Crystal & Symmetry & System & Theory & Remark & Result & observed \\
\hline
ZnGaGeN3 & Pna21 & - & HSE06 hybrid DFT & - & cell volume per atom 11 Å^3/atom & - \\
O7 Sc8 & P4332 & - & r2SCAN meta-GGA & - & D_calc 4.42 g cm⁻³; decomposition energy (negative if stable) 78 meV atom⁻¹; crystal binding energy relative to isolated atoms 6.40 eV per atom; electronic DOS g(E_F) 0.54 per eV per atom & - \\
V2Co3Sn2 & R3m & - & r2SCAN meta-GGA & - & shear modulus μ 71 GPa; modulus of elasticity 187 GPa & - \\
Sc4NbV3Ir8Sb8 & P-4 & - & r2SCAN meta-GGA & - & cell volume per atom 20 Å^3/atom & - \\
Ge2NbN4 & P63/mmc & - & r2SCAN meta-GGA & - & formation energy from the elements -0.5 eV per atom & - \\
Ag1 Bi2 Li1 O4 & Iba2 & - & optB86b-vdW & - & calculated energy gap 1.3 eV & - \\
ordered Ba2.5Sr0.5TeO6 & I41/a & temperature: 400 & r2SCAN+rVV10 & - & κ_ph ∥ c (400 K, BTE, r2SCAN) 0.59 W/(m K) & - \\
C3 Ti2 V1(10-10) surface & P63/mmc & - & DFT (PBEsol) & - & work function Φ 3.9 eV & - \\
Fe4WO9 & P-1 & - & r2SCAN+U & - & D_calc 6.11 g cm⁻³; decomposition energy (negative if stable) 44 meV atom⁻¹ & - \\
Ge2 Sr1 Tc2 & Imma & - & linear response in r2SCAN & - & λ_ep 0.49 & - \\
La2 Mg1 O4 & Cmce & - & PBE0 & - & calculated smallest direct gap 5.57 eV; calculated band-gap energy (incl. SOC) 5.53 eV; D_calc 6.34 g cm⁻³; decomposition energy (negative if stable) 56 meV atom⁻¹ & - \\
δ-AlO(OH) & Pmn21 & - & r2SCAN meta-GGA & without LO-TO splitting & highest-frequency Γ mode without LO–TO splitting 2733 cm^-1 & AlO(OH) (boehmite, orthorhombic, Cmc21): highest zone-centre phonon 3290 cm⁻¹ (powder, 300 K, FTIR) \\
La4InO3 & P63/mmc & - & r2SCAN, for the best-conducting or the mean polarisation & above a zero of ε1 at 3.18 eV that is too damped to count & energy of the lowest-lying plasmon mode for the most conducting or the mean polarization 12.80 eV & - \\
WS2 & R3m & - & HSE06+D3 & - & cell volume per atom 17 Å^3/atom & volume 17.74 Å³/atom (diffraction) \\
Al2 As4 Mg1 Si1 & Pmc21 & - & r2SCAN meta-GGA & - & magnetic moment per atom 0.0 μB per atom & - \\
monoclinic WO3(100) surface & P21/c & - & r2SCAN+U & - & surface energy per unit area 0.9 J/m2 & - \\
Ba1 Cs2 Hg1 Si1 Te5 & Pnma & - & r2SCAN meta-GGA & - & formation energy from the elements -0.9 eV per atom & - \\
rock-salt MgSe & Fm-3m & - & r2SCAN with independent particles and HSE06's gap, where absorption reaches 1 per μm & by direct transitions alone, 0.90 eV above the indirect gap & absorption onset (α = 1 μm⁻¹) 3.55 eV & - \\
Ag6 As1 Ge6 Sb5 Se18 & P1 & - & r2SCAN meta-GGA & - & bulk modulus B_0 28 GPa & - \\
I2 La2 O2 Te3 & P-3m1 & - & r2SCAN+rVV10 & - & calculated smallest direct gap 0.95 eV & - \\
Al1 Rh1 Ru1 Zr1 & F-43m & - & r2SCAN, with independent particles & - & k_film(365 nm) 2.50; 365 nm refractive index (RI) of the film 4.03 & - \\
Hf1 Mo1 Ti2(100) surface & F-43m & - & DFT (PBEsol) & - & surface energy per unit area 2.0 J/m2 & - \\
As1 Cd1 In3 Se4 & R3m & - & r2SCAN, of the electrons alone, at long wavelengths & - & birefringence 0.019; refractive index n 2.597 & - \\
Co1 Hf1 Te1 & F-43m & - & r2SCAN meta-GGA & - & shear modulus μ 35 GPa; modulus of elasticity 97 GPa & - \\
Hf3 Li1 N4 & Pm-3m & compare: mixture & BEEF-vdW & - & DFT formation energy E_form (BEEF-vdW) -1.508 eV per atom; Bayesian error estimate for the energy of formation (BEEF-vdW) 0.230 eV per atom; uncertainty in the energy above the competing-phase mixture 4 meV atom⁻¹; ensemble fraction with E < E(competing-phase mixture) 0.00 % & - \\
Li5 Nb5 O25 Si1 Ti4 & P1 & - & r2SCAN meta-GGA & - & cell volume per atom 12 Å^3/atom & - \\
Be1 Pt6 Rh1 Si1 Ti1(100) surface & Imm2 & - & r2SCAN meta-GGA & - & work function Φ 5.0 eV & - \\
Ti4Sn5O18 & P321 & - & r2SCAN meta-GGA & - & shear modulus μ 96 GPa; modulus of elasticity 249 GPa & - \\
monoclinic LaTaO4 & P21/c & temperature: 300 & Boltzmann equation in r2SCAN & - & r2SCAN direction-averaged lattice thermal conductivity κ_L at 300 K 2.87 W/(m K); minimum over directions of the lattice thermal conductivity κ_l at 300 K from r2SCAN Boltzmann transport 1.83 W/(m K); highest-to-lowest directional ratio of lattice thermal conductivity κ_l at 300 K obtained by solving the BTE with r2SCAN force constants 2.25; mean relative phonon linewidth at 300 K (r2SCAN) 2.8 %; proportion of κ_L due to wave-like phonon tunnelling at 300 K (Boltzmann equation, r2SCAN) 19.09 % & - \\
Al1 F1 S1(116) surface & I-4m2 & - & r2SCAN meta-GGA & - & surface energy per unit area 0.6 J/m2 & - \\
Bi1 Ca4 La1 O12 Ta2(001) surface & P1 & - & r2SCAN meta-GGA & - & surface energy per unit area 1.2 J/m2 & - \\
Ag11 Pd2 Zn7(100) surface & P4/mmm & - & DFT (PBEsol) & - & surface energy per unit area 1.2 J/m2 & - \\